DFT results

iron palladium [R3̄m], -3% biaxial strain in the (0001) plane | LAK | density of states within about 0.2 eV of the Fermi level: 0.630 states/eV per atom | mean Fermi velocity: 4.801 10⁵ m/s | spin polarisation near the Fermi level: -65.96 % | largest spin moment on one atom: 3.103 μB [measured: unstrained FePd (CuAu (L1_0) type, ordered, P4/mmm): ordered moment 2.9 μB (for Fe, extrapolated to 0 K, neutron diffraction and magnetization)]
ScAl2N3 [P63mc] | HSEsol | calculated band gap: 4.48 eV
disilicon dinitride oxide [Cmc2₁], at 4 GPa | DFT (LDA) | lowest optical phonon at the zone centre (negative if imaginary): 209.0 cm⁻¹
orthorhombic lanthanum scandate [Pnma] | CHGNet 0.3.0 (machine-learned potential) | volume: 13.6 Å³ per atom [measured: volume 13.31 Å³/atom (diffraction)]
SrAl₂SnO₆ [R32] | DFT-PBEsol | density: 5.687 g/cm³ | mean distance to the nearest neighbour: 1.962 Å | lattice constant a: 5.264 Å | lattice constant c: 13.01 Å | mean distance from the Sr site to its 12 nearest neighbours: 2.671 Å
In₂B₂PBi₃ [Pmm2] | PBE+D3(BJ) (remark: doubtful: it includes the strain energy of another functional's geometry) | energy of formation: 0.41 eV per atom
In₃AlGa₂P₆ [P31m], +2% biaxial strain in the (0001) plane | r2SCAN+D3(BJ) | mean electron mass: 0.18 electron masses
Pt3NiCu8 [Pmmm], +1.5% uniaxial strain along [100] | DFT-PBEsol | volume: 12.4 Å³ per atom